Calculated properties

Calculations on Sn2GeSiO8 (P2/m) with r²SCAN yield an average volume per atom of 10.3 Å3/atom. With MACE-MPA-0 (machine-learned potential), we obtain for BaCaGa (P4/nmm) an average volume per atom of 36.9 Å3/atom. With r²SCAN, we obtain for CoGe2IrSr (F222) an average volume per atom of 18.4 Å3/atom. With GGA-PBEsol, we obtain for CrMo4W4 (Fmmm) an average volume per atom of 15.1 Å3/atom. Calculations on ordered Cd0.6Zn0.4Te0.2Se0.8 (Cm) with Stillinger-Weber (force field) yield an average volume per atom of 26.7 Å3/atom. With HSE, we obtain for Br6K2V (C2/m) an average volume per atom of 32.2 Å3/atom. Calculations on ordered Hg0.4Zn0.6Se (Imm2) with SevenNet-0 (machine-learned potential) yield an average volume per atom of 26.4 Å3/atom. With r²SCAN+D3(BJ)-ATM, we obtain for Ba3Se2Po (P-3m1) an average volume per atom of 39.2 Å3/atom. Calculations on ordered Rb0.25K0.75CO (Amm2) with r²SCAN yield an average volume per atom of 16.9 Å3/atom. Calculations on GdKS2 (R-3m) with GGA-PBEsol yield an average volume per atom of 25.6 Å3/atom. In the lab, it shows a volume of 26.29 Å³/atom (293 K, diffraction). Calculations on Be2ZnSe3 (Cc) with GGA-PBEsol yield an average volume per atom of 18.6 Å3/atom. With r²SCAN, we obtain for N5Zr4 (C2/m) an average volume per atom of 13.2 Å3/atom.